tetragonal Ge1 Mg4 O8 Si1 (space group #82) / r²SCAN+D3(BJ)-ATM / static permittivity: 9.3
GaAl2B2N5 (space group Imm2) / DFT (PBEsol) / static permittivity: 10.4
monoclinic beryllium cadmium selenide (BeCdSe₂) (space group #8), -2.25% (010) biaxial strain / DFT (PBEsol) / static permittivity: 9.8
tetragonal O4 Si1 Sr2 (space group #139) / DFT (PBEsol) / static permittivity: 16.1
trigonal Ge1 O6 Pb1 Te1 (space group #149) / DFT (PBEsol) / static permittivity: 17.5; vs experimental value: static permittivity = 21 (trigonal layered, ordered Ge/Te octahedra, ceramic, along c, 300 K, dielectric measurement)
InScGe2O7 (space group C2), on the lattice of YScGe2O7 / DFT (PBEsol) / static permittivity: 14.2
α-cristobalite GeO₂ (space group #92), biaxially strained by +3% in the (110) plane, cell otherwise fixed / DFT (PBEsol) / static permittivity: 5.5; vs experimental value: unstrained GeO2 (P42/mnm): static permittivity = 14.5 (single crystal, in the basal plane, infrared reflectance)
cubic tin sulfide (SnS₂) (space group #227) / DFT (r2SCAN) / static permittivity: 12.6; vs experimental value: SnS2 (P-3m1): static permittivity = 17.8 (in the basal plane)
orthorhombic InVO₄, -0.8% axial strain in the [100] direction / DFT (PBEsol) / static permittivity: 9.3
monoclinic Ba2 La3 N3 O3 Sr1 (space group #8) / DFT (r2SCAN) / static permittivity: 48.6
tetragonal scandium copper sulfide (ScCuS₂) (space group #113) / GAM (remark: doubtful) / static permittivity: 34.4
Sr2BiInS5 (space group Cmc21) / DFT (PBEsol) / static permittivity: 23.9
trigonal magnesium cadmium sulfide (MgCd₃S₄) (space group #156), -1.5% axial strain in the [0001] direction / DFT (r2SCAN) / static permittivity: 8.1
tetragonal silver copper titanium selenide (Ag₂Cu₂TiSe₄) (space group #121) / DFT (PBEsol) / static permittivity: 10.7
enargite-type Cu₃PS₄, -1% (010) biaxial strain / DFT (r2SCAN) / static permittivity: 9.9
tetragonal gallium aluminum phosphide (Ga₃AlP₄) (space group #121) / DFT (r2SCAN) / static permittivity: 10.9